First-principles data

formula & symmetry & case & method & remark & result & measured \\
\hline
orthorhombic MoMgO4 & No. 63 & - & r²SCAN & - & ΔE_f -2.48 eV/atom & MoMgO4 (C2/m): formation enthalpy = -341.2 kcal/mol (298 K, EMF) \\
orthorhombic AuCuS & No. 63 & - & HSE06 & - & theoretical band gap 0.83 eV & - \\
tetragonal AuCuI2 & No. 122 & - & r2SCAN+rVV10 & - & theoretical band gap 0.62 eV & - \\
orthorhombic Ga5Ru6Pa3 & No. 71 & - & r²SCAN & the magnetic order is undecided & largest atomic magnetic moment 0.53 Bohr magnetons; magnetisation μ_0M 0.03 T; spin polarization ratio at the Fermi energy (absolute value) 17 %; energy advantage of parallel spin alignment over the best alternative arrangement 0.8 meV per magnetic atom & - \\
hexagonal Sn2Fe3Sb & No. 191 & - & r²SCAN & - & D_calc 7.84 g cm⁻³; decomposition energy (negative if stable) 78 meV atom⁻¹; cohesive energy of the solid 3.77 eV/atom; DOS(E_F) 0.44 per eV per atom & - \\
Sr2AgGaI & R3m & - & PBEsol & - & ΔE_f -0.81 eV/atom & - \\
Cs2AuScI6 & P4/mmm & - & rev-vdW-DF2 & - & ΔE_f -1.10 eV/atom & - \\
trigonal Pt2PdS6 & No. 156 & temperature: 300 & r2SCAN+rVV10 & - & largest principal value of the lattice thermal conductivity tensor at 300 K from r²SCAN with van der Waals interactions 115.2 W m-1 K-1; 300 K lattice thermal conductivity (LTC) in the lowest-κ direction from r2SCAN Boltzmann transport calculations 1.01 W m-1 K-1; ratio of the largest to the smallest principal lattice thermal conductivity at 300 K in r2SCAN with van der Waals interactions 113.6; isotopically pure average lattice thermal conductivity at 300 K (r2SCAN, BTE) 82.90 W m-1 K-1; four-phonon scattering fraction for heat-carrying modes at 300 K from the Boltzmann transport equation with r2SCAN 6 %; Λ_50 at 300 K (phonon BTE, r2SCAN) 195.9 nm & - \\
monoclinic LaCsGeTe4 & No. 4 & - & a switching path (energies and Berry phases in r2SCAN+rVV10) & - & intrinsic coercive field 8.7 MV/cm & - \\
orthorhombic Al5AsO9 & No. 36 & gap: G0W0 & the Bethe-Salpeter equation (on r2SCAN's bands, from G0W0's gap) & - & theoretical lowest dipole-allowed excitonic transition energy (using the G_0W_0 gap) 6.01 eV & - \\
monoclinic TaLiSiO5 & No. 14 & - & the Bethe-Salpeter equation (on r2SCAN's bands) & - & E_b^BSE (lowest singlet exciton) 1.125 eV; energy separation from S_1 to the first bright excitonic state 339 meV; energy of the first non-dark singlet exciton relative to the lowest singlet 118 meV; total oscillator strength per unit volume of the lowest-energy bright exciton 0.18 per nm³; lowest bright exciton oscillator strength for optimally polarised light 0.5 per nm³; ΔE_ST 321.8 meV & - \\
NaInO2 & R-3m & - & r2SCAN+rVV10 & - & highest hole effective mass in any crystal direction 11.55 m0; energy separation between the highest and second-highest valence bands at the VBM k-point 0.00 eV; minimum energy separation to the next conduction band for states near the CBM 3.88 eV; minimum splitting between the top two valence bands near the VBM 0.00 eV & - \\
orthorhombic TiTl2O3 & No. 63 & - & r²SCAN & - & volume per atom 17.0 Å^3/atom & - \\
rhombohedral Ga2CdGe2Te2Br2 & No. 166 & - & r2SCAN+D4 & - & net magnetic moment μ 0.00 μ_B/atom & - \\
Li2GeO3 & C2/c & - & PBE0 & - & theoretical band gap 7.29 eV & Li2GeO3 (Cmc21): optical gap = 6.0 eV \\
monoclinic Ga2Hg3S2Br4 & No. 12 & - & r2SCAN+rVV10 & - & ΔE_f -0.66 eV/atom & - \\
NaS & P-6m2 & temperature: 300 & Boltzmann equation in PET-MAD (on a structure that the potential relaxed and DFT didn't) & - & Λ_50 at 300 K (phonon BTE, MLIP) 5.8 nm & - \\
tetragonal In2Ru2LaB & No. 123 & - & r2SCAN with the coupling to phonons & - & electronic heat capacity coefficient γ_el (r2SCAN functional) 5.19 mJ/(mol K²) & - \\
tetragonal SnW4B2 & No. 140 & element: Sn & PET-MAD, harmonic, on a structure that the potential relaxed and DFT didn't & - & lowest Γ-point optical phonon frequency from a machine-learned potential (negative if imaginary) 73 cm⁻¹; highest zone-centre mode wavenumber from an ML force field neglecting LO/TO splitting 634 cm⁻¹; minimum phonon frequency over cell-doubling q-points with a machine-learned interatomic potential (negative values denote imaginary frequencies) 59 cm⁻¹; most negative phonon frequency (MLIP, 0 if no imaginary modes) 0 cm⁻¹; MLIP maximum phonon frequency 634 cm⁻¹; mean phonon frequency ⟨ω⟩ (MLIP) 261 cm⁻¹ & - \\
cation-ordered rock-salt NbLi3O4 & - & - & PBE0 & - & net magnetic moment μ 0.00 μ_B/atom & - \\
Hg3O(BF4)F3 & P3 & - & r2SCAN+rVV10 & - & net magnetic moment μ 0.00 μ_B/atom & - \\
Zn3P2F2 & P2 & - & r2SCAN+rVV10 & - & dn_avg/dP 18.64 10⁻³ per GPa; maximum stress-optic coefficient 45.3 per TPa; maximum acousto-optic figure of merit M_2 for longitudinal waves 165.97 10⁻¹⁵ s³/kg; highest value of the Brillouin figure n⁷p²/(ρv) 848.7 10⁻⁹ m² s/kg & - \\
trigonal Be4Co & No. 164 & - & r²SCAN & - & volume per atom 8.8 Å^3/atom & - \\
double perovskite NbInBa2O6 & - & - & HSE06 & - & theoretical minimum vertical gap between the valence and conduction bands 5.17 eV & - \\
cubic IrMgLiGe & No. 216 & - & PBEsol & - & D_calc 8.64 g cm⁻³; DOS(E_F) 0.44 per eV per atom & - \\
tetragonal GaCu3Te2I2 & No. 115 & - & HSE06 & - & theoretical band gap 1.22 eV & - \\
rhombohedral In3Ti9H2 & No. 160 & - & r²SCAN & - & ΔE_f -0.27 eV/atom & - \\
tetragonal Al5CoTi & No. 123 & - & PBEsol & - & ΔE_f -0.43 eV/atom & - \\
tetragonal TlLiO2 & No. 141 & - & r2SCAN, of the electrons alone & - & refractive index 2.436; optical anisotropy Δn 0.156 & - \\
rhombohedral MgCaP2Se6 & No. 146 & - & r2SCAN+rVV10 & - & lowest Γ-point optical vibrational wavenumber 39 cm⁻¹; highest phonon frequency at Γ with the non-analytical term correction 484 cm⁻¹ & - \\
hexagonal YO3H3 & - & - & r²SCAN & - & volume per atom 8.6 Å^3/atom & volume = 8.59 Å³/atom (diffraction) \\
tetragonal Pb2PdRh3Y2 & No. 115 & - & r²SCAN & - & largest atomic magnetic moment 0.44 Bohr magnetons; magnetisation μ_0M 0.08 T; spin polarization ratio at the Fermi energy (absolute value) 5 %; energy advantage of parallel spin alignment over the best alternative arrangement 5.3 meV per magnetic atom & - \\